We ran r²SCAN on Pd7Pb (Fm-3m) and found that its density of states within about 0.2 eV of the Fermi level is 1.184 states/eV per atom.

We ran r²SCAN+D3(BJ) on C4H6 (C2/m, No. 12) (-0.75% biaxial strain in the (001) plane) and found that its electron effective mass is 0.67 electron masses.

We ran GGA-PBEsol on NaNdTa2O6 (Fm-3m, No. 225) and found that its density is 8.219 g/cm³, its mean distance to the nearest neighbour is 2.156 Å, its lattice constant a is 7.964 Å and its mean distance from the Nd site to its 12 nearest neighbours is 2.816 Å.

When AgAuGa2Se4 (I-4, No. 82) (+1.5% uniaxial strain along [100]) is calculated with GGA-PBEsol, the energy relative to the unstrained cell is 0.590 meV/atom and the uniaxial stress, positive in tension is 0.535 GPa.

We ran MS2 on MgGa2SnO6 (P-3m1, No. 164) (remark: doubtful: it includes the strain energy of another functional's geometry) and found that its formation energy is -2.1 eV per atom.

When Ta3AgAu2Zn6 (Cmmm, No. 65) is calculated with HSE, the bulk modulus is 136 GPa.

We ran PET-OMat-S (machine-learned potential) on NiCo5Ge3 (P63/mcm, No. 193) and found that its shear modulus (Hill average) is 45.88 GPa, its Young's modulus (Hill average) is 127.4 GPa, its elastic constant C11 is 283.7 GPa, its elastic constant C12 is 209.8 GPa, its elastic constant C13 is 104.2 GPa and its elastic constant C33 is 320.3 GPa.

When Hg5S3SeTe (R3m, No. 160) is calculated with HLE17 (remark: doubtful), the density of states within about 0.2 eV of the Fermi level is 0.275 states/eV per atom.

When C12H12S4 (P21/c) (at 1 GPa) is calculated with TASK, the hole mass (harmonic mean over directions) is 0.808 m_e.

When TiFePt2 (I4/mmm) is calculated with HSE12s, the calculated band gap is 0.0 eV.

When Hf2FePtSb2 (I-42d) (+2.4% biaxial strain in the (001) plane, other dimensions held) is calculated with GGA-PBEsol, the calculated smallest direct gap is 0.994 eV.

We ran r²SCAN on LiTa3O8 (P21/c) (remark: without LO-TO splitting) and found that its highest zone-center phonon is 925 cm⁻¹.

We ran WC on Co3GeSi (Cmcm, No. 63) (spins alternating (100) planes) (remark: doubtful: it includes the strain energy of another functional's geometry) and found that its energy relative to the ferromagnetic start is 12.31 meV per Co atom.

We ran SOGGA on Ca2HfNbSe6 (P4/mmm, No. 123) (remark: doubtful: it includes the strain energy of another functional's geometry) and found that its formation energy is -1.0 eV per atom.

We ran HSE on LiLuNiGe (F-43m) and found that its electron effective mass is 0.41 electron masses.

We ran HSE on FeAl (Pm-3m) (-0.8% biaxial strain in the (111) plane) (remark: doubtful: the run may have ended in a false, metastable or unconverged electronic or spin state) and found that its magnetic moment is 0.7 μB per atom.

When Sn4Zn4Te3Se5 (Cmm2) (Cmm2 order with 42% unlike pairs) is calculated with MACE-MPA-0 (machine-learned potential) (remark: doubtful: it includes the strain energy of another functional's geometry), the energy relative to the Cmm2 order with 58% unlike pairs is 0.594 meV/atom.

In experiments on ZnIn2S4 (R3m), a = 3.85, c = 37.02 Å ((III)a layered polytype, 300 K) and the density is 4.38 g/cm³ ((III)a layered polytype). When rhombohedral zinc thioindate (R3m, No. 160) is calculated with r²SCAN+D3(BJ), the lattice constant a is 3.873 Å, the lattice constant c is 36.64 Å, the density is 4.429 g/cm³ and the mean distance to the nearest neighbour is 2.436 Å.

In experiments on VPO5 (phase not stated), the formation enthalpy is -1658.5 kJ/mol (298 K). When oxovanadium(V) phosphate (C2/c, No. 15) is calculated with DFT-LDA (remark: doubtful: it includes the strain energy of another functional's geometry), the formation energy is -2.5 eV per atom.

Experimentally, LaCuS2 (P21/c) has a volume of 20.86 Å³/atom (diffraction). When LaCuS2 (P63/mmc) is calculated with GGA-PBEsol, the volume is 29 Å³ per atom.

When Re2SSeTe2 (R3m, No. 160) is calculated with HSE, the calculated band gap is 0.0 eV.

We ran MACE-MPA-0 (machine-learned potential) on Au4Ag4Sn (I4/mmm) and found that its elastic constant C44 is 27.23 GPa, its Poisson's ratio (Hill average) is 0.410, its longitudinal speed of sound in a polycrystal is 2.934 km/s, its transverse speed of sound in a polycrystal is 1.145 km/s and its elastic Debye temperature is 145.7 K.

When Sc5AgS8 (F-43m, No. 216) (-0.5% biaxial strain in the (111) plane) is calculated with HSE, the volume is 22 Å³ per atom.

We ran r²SCAN on V6PdPt (Pm-3, No. 200) (on the lattice of Ta6PdPt) and found that its density of states within about 0.2 eV of the Fermi level is 1.668 states/eV per atom.